PET-OMAD-S+D3(BJ) (machine-learned potential) predicts that MgCd$_2$ZnSe$_4$ (I$\bar{4}$, No. 82) has a bulk modulus of 57 GPa.
WC gives Pt$_4$Bi$_7$Sb (R3, No. 146) a volume of 25.6 Å³/atom.
PET-OMat-S+D3(BJ) (machine-learned potential) predicts that Y3Sc4N7 (C2/m) (-3.6% biaxial strain in the (001) plane, other dimensions held) has an energy relative to the unstrained cell of 51.33 meV/atom and a mean in-plane stress, positive in tension of -19.87 GPa.
SevenNet-0+D3(BJ) (machine-learned potential) predicts that demicheleite-(Cl) (BiSCl) (+0.5% biaxial strain in the (001) plane) has a volume of 25.3 Å³/atom. In the lab, unstrained BiSCl (Pnma) shows a volume of 25.33 Å³/atom (diffraction).
PBEsol+D3 gives Zn$_2$SeTe (P3m1, No. 156) (+3% biaxial strain in the (0001) plane) a lowest optical phonon at the zone centre (negative if imaginary) of 38.21 cm⁻¹.
MACE-MPA-0 (machine-learned potential) predicts that Li$_4$Au$_2$CdSn (R3m, No. 160) has a volume of 17.4 Å³/atom.
revPBE predicts that TiWGe (P$\bar{6}$2m, No. 189) (+0.5% biaxial strain in the (11-20) plane) has a density of states within about 0.2 eV of the Fermi level of 0.864 states/eV per atom.
r²SCAN predicts that lautite (CuAsS) (Pnma) (-1% biaxial strain in the (010) plane) has a volume of 19.1 Å³/atom. Experimentally, unstrained CuAsS (Pnma) has a volume of 19.35 Å³/atom (298 K, diffraction).
HSE03 gives a two-dimensional (2D) nanosheet of GaBCO a theoretical smallest direct gap of 2.505 eV.
PBE+D3(BJ) predicts that trigonal Mo₃ReS₅Se₃ (P3m1, trigonal) (-0.8% biaxial strain in the (0001) plane) has a lattice constant a of 3.185 Å, a lattice constant c of 24.51 Å, a density of 6.718 g/cm³, a mean distance to the nearest neighbour of 2.437 Å, a shortest distance from Re to its first shell of neighbours of 2.388 Å and a longest distance from Re to its first shell of neighbours of 2.391 Å.
r²SCAN gives D022 VAl3 (I4/mmm) a mean Fermi velocity of 2.250 10⁵ m/s, a shear modulus (Hill average) of 111.4 GPa, a Young's modulus (Hill average) of 261.0 GPa, an elastic constant C11 of 246.0 GPa, an elastic constant C12 of 101.5 GPa and an elastic constant C13 of 52.18 GPa.
PBE+D3(BJ) predicts that CuAu-I ordered InGaAs2 (P-4m2) (remark: doubtful: it includes the strain energy of another functional's geometry) has a formation energy of -0.22 eV/atom.
r²SCAN predicts that HfV$_4$C$_3$ (P6$_3$/mmc, No. 194) (at 2.5 GPa) has a density of states within about 0.4 eV of the Fermi level of 0.654 states/eV per atom.
GGA-PBE gives Mn$_6$AlGaC$_2$ (Fm$\bar{3}$m, No. 225) (+1.6% uniaxial strain along [111]) a theoretical band gap of 0.00 eV.
r²SCAN gives BaSrZr$_2$O$_6$ (Cmcm, No. 63) (+0.8% biaxial strain in the (001) plane) a longest distance from O to its first shell of neighbours of 2.123 Å and a strain normal to the (001) plane of -0.522 %.
GGA-PBEsol gives CO$_2$ (C2/c, No. 15) a volume of 7.7 Å³/atom. Experiment gives CO2 (Pa-3) a volume of 14.82 Å³/atom (150 K, diffraction).